orthorhombic SnGeO4 (Cmmm, orthorhombic) was studied in GW (G₀W₀@PBEsol), where its calculated band gap equals 2.67 eV.
rock-salt SnTe (Fm-3m) was studied in HSEsol, where its calculated band gap equals 0.00 eV. As measured, it has a band gap of 0.18 eV.
hexagonal LiPd (P-6m2, hexagonal) was studied in revPBE, where its calculated band gap equals 0.00 eV.
orthorhombic MgCd2Zn3O6 (C222, orthorhombic) (biaxial ε∥ = -1%, (010) plane) was studied in DFT (PBE), where its calculated band gap equals 0.53 eV.
A sheet of SnS2 (+1.5% biaxial strain in its plane) was studied in DFT (PBEsol), where its calculated band gap equals 1.55 eV.
Within hybrid DFT (HSE06), zinc-blende LiI (F-43m, cubic) is found to have a calculated band gap of 5.32 eV. In experiments on LiI (Fm-3m), the band gap is 5.9 eV.
Within GFN1-xTB (tight binding), orthorhombic TiO2 (Pnma, orthorhombic) (ε_biax = +2% in the (010) plane, all other strains zero) (remark: doubtful: it relaxed to a cell whose proportions differ from the given one's by over 8%) is found to have a calculated band gap of 2.16 eV. Experiment gives unstrained TiO2 (phase not stated) a band gap of 3.0 eV (bulk).
Within DFT (PBE), rhombohedral TiTaO4 (R-3m, rhombohedral) is found to have a calculated band gap of 0.00 eV.
rock-salt SnSb (Fm-3m) (+2% uniaxial strain along [111], other dimensions held) was studied in WC, where its calculated band gap equals 0.00 eV. Experiment gives unstrained SnSb (phase not stated) a band gap of 0 eV (a metal, no gap).
orthorhombic CaCO3 (Pnma, orthorhombic) (biaxial ε∥ = -0.8%, (001) plane) was studied in AM05, where its calculated band gap equals 4.71 eV.
hexagonal WReS2Se2 (P-6m2, hexagonal) was studied in optB88-vdW, where its calculated band gap equals 0.00 eV.
rhombohedral LaGaSc2O6 (R3, rhombohedral) (cell parameters taken from LaGaAl2O6) was studied in hybrid DFT (HSE06), where its calculated band gap equals 6.50 eV.
trigonal ScGaN2 (P3m1, trigonal) was studied in GW (G₀W₀@PBE), where its calculated band gap equals 2.92 eV.
Within GW (G₀W₀@PBEsol), tetragonal YOCl is found to have a calculated band gap of 6.86 eV.
hexagonal CaCuP (P63/mmc, hexagonal) (biaxial ε∥ = -0.75%, (0001) plane) was studied in DFT (PBE), where its calculated band gap equals 0.00 eV. As measured, CaCuP (hexagonal, planar Cu-P sheets, P63/mmc) has a band gap of 0.9 eV (film, optical transmission and reflection).
Within DFT (LDA), orthorhombic TiVN2 (Pmm2, orthorhombic) (ε_biax = +2% in the (010) plane, all other strains zero) is found to have a calculated band gap of 0.00 eV.
hexagonal WMoTe4 (P-6m2, hexagonal) (biaxial ε∥ = -3%, (0001) plane) was studied in HSE06@PBE, where its calculated band gap equals 0.99 eV.
Within r2SCAN+D3(BJ), monoclinic WMo3Se3Te5 (Pm, monoclinic) (biaxial ε∥ = -1.5%, (001) plane) is found to have a calculated band gap of 0.00 eV.
Within HSEsol, monoclinic Sc5YN6 (P2/m, monoclinic) is found to have a calculated band gap of 0.78 eV.
hexagonal Zr3Cu4Ge2 (P-62m, hexagonal) (+2% uniaxial strain parallel to [1-100]) was studied in DFT (PBE), where its calculated band gap equals 0.00 eV.
Within DFT (PBEsol), orthorhombic HfSn3O8 (Cmmm, orthorhombic) (at 3 gigapascals) is found to have a calculated band gap of 1.02 eV.
tetragonal PbTiO3 (P4mm, tetragonal) (biaxial ε∥ = -2%, (110) plane) was studied in hybrid DFT (HSE06), where its calculated band gap equals 2.77 eV.
Within DFT (r2SCAN), cubic TiSiO4 (F-43m, cubic) is found to have a calculated band gap of 4.50 eV.
Within DFT (r2SCAN), hexagonal Ga2Se3 (P6122, hexagonal) (at 6 gigapascals) is found to have a calculated band gap of 1.46 eV. In the lab, Ga2Se3 (β, Cc) at ambient pressure shows a band gap of 1.96 eV (300 K, indirect, electroabsorption).
Within HSE06@PBE, gamma-Ge3N4 (Fd-3m, cubic) is found to have a calculated band gap of 3.42 eV.
SbVP2Cl2 (P-6m2) was studied in DFT (PBE), where its calculated band gap equals 0.00 eV.
Within vdW-DF-C09, SnGe3 (R3m) (+0.5% biaxial strain in the (0001) plane) is found to have a calculated band gap of 0.00 eV.
Within rev-vdW-DF2, tetragonal Ge2Si (I-4m2, tetragonal) (ε_biax = +2% in the (110) plane, all other strains zero) is found to have a calculated band gap of 0.25 eV.
Within DFT (PBEsol), rhombohedral BaAl2SnO6 (R32, rhombohedral) (at 1.5 gigapascals) is found to have a calculated band gap of 0.28 eV.
Within hybrid DFT (HSE06), monoclinic VPO5 (C2/m, monoclinic) (+4.5% shear deformation between [010] and [100]) is found to have a calculated band gap of 3.30 eV.
trigonal NaAgCl2 (P-3m1, trigonal) was studied in WC, where its calculated band gap equals 1.47 eV.
tetragonal LiBPbO4 (I-4, tetragonal) (cell parameters taken from LiBGeO4) was studied in HSEsol, where its calculated band gap equals 3.24 eV.